Simulation summary

| crystal | space group | system | expt. | theory | remark | result |
|---|---|---|---|---|---|---|
| Cs2TlAgBr6 | Fm-3m | - | band gap = 0.95 eV (double perovskite, direct, parity-forbidden transition) | PBE | - | computed bandgap 0.0 eV |
| Ba4Ga4SnSe12 | P-421c | on the r2SCAN+rVV10 structure | band gap = 2.16 eV (tetragonal) | r²SCANh | - | computed lowest direct bandgap 2.50 eV |
| beta-Ag8SnSe6 | - | - | volume = 22.80 Å³/atom (diffraction) | HSE06 | it relaxed far from the starting structure | volume per atom 24 Å3/atom |
| rock-salt europium monosulfide | - | - | - | vdW-DF3-opt2 | - | Eu spin magnetic moment ms 6.68 Bohr magnetons |
| α-MoO3 | Pnma | - | - | PBE | it relaxed far from the starting structure | frequency of the highest optical mode at Γ with LO–TO splitting 1024 1/cm |
| Li2B4O7 | I41cd | - | a = 9.477, c = 10.286 Å (tetragonal) | AM05 | - | lattice parameter a 9.521 Å; c lattice constant 10.796 Å |
| Bi2Mo3O12 | P21/c | on the r2SCAN structure | band gap = 2.88 eV | G0W0@PBE | - | computed lowest direct bandgap 4.12 eV |
| monoclinic gallia | - | r2SCAN-optimized structure | smallest direct gap = 4.9 eV (β, ARPES) | G0W0@r²SCAN | - | computed lowest direct bandgap 4.94 eV |